ordered Ge0.5Si0.5O2 (No. 5), under biaxial strain of -3.6% in the (001) plane by HSE06@PBE -> calculated band gap 6.09 eV
ordered Sn0.2Si0.8C (No. 119), under an applied pressure of 10 GPa by HSEsol -> calculated band gap 1.89 eV
GaP (R-3m) by GW (G0W0@PBE) -> calculated band gap 1.28 eV; vs expt.: GaP (phase not stated): band gap 2.35 eV (indirect, X valley, extrapolated to 0 K)
InCd2SbO2 (No. 139), under an applied pressure of 7.5 GPa by PBE -> density of electronic states g(E) within roughly 0.2 eV on either side of the Fermi level 0.105 states/eV per atom
NbCoS4, freestanding sheet, uniaxially strained by +0.5% along a shortest lattice vector by MACE-MPA-0+D3(BJ) (machine-learned potential) -> E_strain 0.264 meV/atom, σ2D (uniaxial, tensile positive) 0.564 N/m
Sc3Hf (No. 187) by PBEsol -> density of electronic states g(E) within roughly 0.2 eV on either side of the Fermi level 1.766 states/eV per atom, ⟨vF⟩ 2.112 10⁵ m/s
Ba2SrTi3O9 (Cm), +2.25% biaxial strain in the (001) plane, other dimensions held by PBEsol -> E_strain 8.704 meV/atom, direction-averaged in-plane stress σip (positive for tension) 4.982 GPa
HgGeSe3, freestanding sheet by PBEsol (remark: doubtful) -> mean Hg-site bond distance (CN = 6) 2.778 Å
ZrTi2SnS8, sheet, +2% biaxial strain in its plane by PBEsol -> average distance from each atom to its closest neighbor 2.449 Å, out-of-plane distance between the outermost atoms 3.161 Å, distance from titanium to the closest atom in its first coordination shell 2.345 Å, distance from Ti to its farthest first-shell neighbor 2.553 Å
ordered Sn0.25Si0.75 (No. 115), lattice fixed to that of GeSi3 by PBE -> lowest zone-center optical phonon frequency (negative if imaginary) 60.14 1/cm
ordered Ga0.8Al0.2P0.4As0.6 (No. 160), under biaxial strain of +0.5% in the (0001) plane by LDA -> unit cell dimension a 3.934 Å, c lattice constant 47.77 Å, mass density 4.610 g/cm³, average distance from each atom to its closest neighbor 2.388 Å, distance from gallium to the closest atom in its first coordination shell 2.347 Å, distance from Ga to its farthest first-shell neighbor 2.429 Å
NbBiRb2O6 (No. 225) by PBEsol -> lowest zone-center optical phonon frequency (negative if imaginary) 127.6 1/cm
HfW2N3 (I4/mmm) by PBE -> ΔHf -0.37 eV/atom
Hg (No. 191) by LDA -> density of electronic states g(E) within roughly 0.2 eV on either side of the Fermi level 0.244 states/eV per atom, ⟨vF⟩ 11.59 10⁵ m/s
Ti4CN3 (No. 47) by PBEsol -> distance from C to its farthest first-shell neighbor 2.128 Å
HfSnPb2O6 (No. 160) by PBEsol (remark: doubtful) -> smallest separation between any lead atom and another atom 2.469 Å
GaAlO3 (No. 161), [0001] axis strained uniaxially by -0.5% by HSE06@PBE -> calculated band gap 5.70 eV; vs expt.: GaAlO3 (alloy, R-3c): band gap 6.45 eV (film, XPS energy-loss onset)
ordered Ga0.5Al0.5N (No. 6) by PBEsol -> distance from gallium to the closest atom in its first coordination shell 2.076 Å, distance from Ga to its farthest first-shell neighbor 2.106 Å
CsW3O9 (P6/mmm), +1% uniaxial strain along [0001] by PBE -> density of electronic states g(E) within roughly 0.4 eV on either side of the Fermi level 0.122 states/eV per atom
Ti3WO8 (No. 12), under biaxial strain of -1% in the (001) plane by r2SCAN -> max. atomic spin moment ms 0.826 μ_B, E_strain 2.203 meV/atom, direction-averaged in-plane stress σip (positive for tension) -2.835 GPa
FeNaCs2F6 (No. 225), under biaxial strain of -3% in the (001) plane by SevenNet-0 (machine-learned potential) -> E_strain 5.187 meV/atom, direction-averaged in-plane stress σip (positive for tension) -1.609 GPa
ordered GeS0.5Se1.5 (No. 5), under biaxial strain of +2% in the (100) plane by HSE06@PBE -> calculated direct band gap 2.726 eV
Mg2SnSiP4 (I-4) by PBEsol -> ΔHf -0.35 eV/atom
Pb2CuIn (P4/mmm) by MACE-MPA-0 (machine-learned potential) -> bulk modulus K 43 GPa